First-principles data

HSE06 gives Ga4P6O21 (space group #18) a calculated band gap of 6.46 eV.
HSE06 predicts that 1T-GeS2 (space group P-3m1) has a calculated band gap of 1.45 eV. When GeS2 (amorphous) is measured, the optical gap is 3.15 eV.
r2SCAN+rVV10 gives SiPSe (space group #5) a volume of 23.8 Å³/atom.
PBEsol predicts that CsRb3InHf2ZrSbO12 (space group P3m1) has a binding energy of a hydrogen-like donor of 37.7 meV, an orbital radius of a hydrogen-like donor of 11.6 Å and a static permittivity that screens a point charge of 15.9.
PBEsol gives Be2Pt3Th (space group #191) a shear modulus of 92 GPa and a Young's modulus of 237 GPa.
r²SCAN predicts that MoSc2Si2 (space group #12) has a magnetic moment of 0.00 μB/atom.
PBEsol gives Zr9Sn3C8 (space group R-3m) (compare: mixture) a volume in PBEsol of 14.92 Å³ per atom and a formation energy in PBEsol of -0.753 eV per atom.
revTPSS predicts that PrSi (praseodymium monosilicide) (space group #141) has a volume of 24.1 Å³/atom.
r²SCAN predicts that TiGa4Sc2CdO12 (100) (space group #2) (remark: with the H2O split) has an adsorption energy of H2O of -0.67 eV.
r²SCAN predicts that Pd2YSr (space group #59) has a density of 6.49 g/cm³, an energy above competing phases of 13 meV/atom, a cohesive energy of 4.29 eV/atom and a states at Fermi level of 0.51 per eV per atom.
rev-vdW-DF2 predicts that PtSrBa (space group #166) has a volume of 40.4 Å³/atom.
r2SCAN+rVV10 predicts that Y8Bi7Te9 (space group P-4m2) has a Young's modulus of 87 GPa.
r²SCAN predicts that ReW2Ca2TlO12 (space group #15) has a formation energy of -2.45 eV/atom.
r2SCAN+rVV10 gives Be3SiPS2Cl3 (space group #24) a magnetic moment of 0.00 μB/atom.
r²SCAN gives the (110) face of Fe2O3 (iron sesquioxide) (space group #58) a surface energy of 0.98 J/m2. When Fe2O3 (R-3c) is measured, the mean surface energy is 1.357 J/m².
r²SCAN gives Au3Zn (space group I4/mmm) a density of 16.38 g/cm³, an energy above competing phases of 15 meV/atom, a cohesive energy of 3.07 eV/atom and a states at Fermi level of 0.22 per eV per atom.
r2SCAN+U gives Ba2CmMoO6 (space group #2) a volume of 15.4 Å³/atom.
r2SCAN+rVV10 predicts that wurtzite magnesium telluride (space group #186) has a volume of 33.5 Å³/atom. Experimentally, it has a volume of 33.00 Å³/atom (diffraction).
r²SCAN gives Ga3Ni20B6 (space group #225) a bulk modulus of 238 GPa.
r²SCAN predicts that NdLa3Si4O5N6 (space group #198) has an energy above competing phases of 29 meV/atom.
a hybrid's calculation of manganese's light (HSE06 ΔSCF on r2SCAN+U's structure, scaled to measurement) predicts that MgTi4(PO4)6 (space group R-3) has an energy of Mn²⁺'s emission of 2.09 eV.
r²SCAN gives Li25Zr12CN23 (space group Cm) a volume of 10.1 Å³/atom.
EOM-CCSD gives LiF (lithium fluoride) (space group #225) a mean energy of the F centre's absorption band by EOM-CCSD of 5.74 eV, a photon energy of the lowest part of the F centre's band by EOM-CCSD of 5.74 eV and a splitting of the F centre's band by EOM-CCSD of 0.00 eV.
r2SCAN+U gives Ga6Ni17O26 (space group #1) a magnetic moment of 0.12 μB/atom.
PBEsol predicts that Ni2SrGe2 (space group #139) has a bulk modulus of 82 GPa.
HSE06 gives ULa2O6 (space group #70) a magnetic moment of 0.00 μB/atom.
r2SCAN, from the Fermi surface predicts that VRu3Ir2 (space group Cmcm) has a mean plasma frequency of 4.46 eV.
r2SCAN+rVV10 predicts that the (210) surface of pyrite-type PtBi2 (space group Pa-3) has a surface energy of 0.90 J/m2.
r²SCAN predicts that Zr6Ge5 (space group Ibam) has a formation energy of -0.84 eV/atom.
r2SCAN+U gives W4Bi8Te2O29 (space group #1) a calculated least direct gap of 2.40 eV.
r²SCAN predicts that TaAcO4 (space group #13) has a density of 8.85 g/cm³ and a cohesive energy of 7.28 eV/atom.
the study of a defect (r2SCAN, against HSE06's band edges, with one trapped carrier's self-interaction removed) gives N_O in Sc2AuAgO4 (space group #59) a defect's formation energy in mid-gap, under the growth that favours it of 4.35 eV.